Task: estimate the r2SCAN+rVV10 result for monoclinic LaBC (C2/m).
Answer: volume 16.9 Å³ per atom

Task: estimate the r²SCAN result for rhombohedral YZrS2 (R-3m).
Answer: volume 19.4 Å³ per atom

Q: What does r2SCAN+rVV10 give for hexagonal LiAgTe (P6_3mc)?
A: The volume is 22.7 Å³ per atom.

Q: What does r2SCAN+D4 give for monoclinic P2Te4O13 (P2_1/c)?
A: The volume is 13.8 Å³ per atom.
Experimentally, it has a volume of 13.76 Å³/atom (diffraction).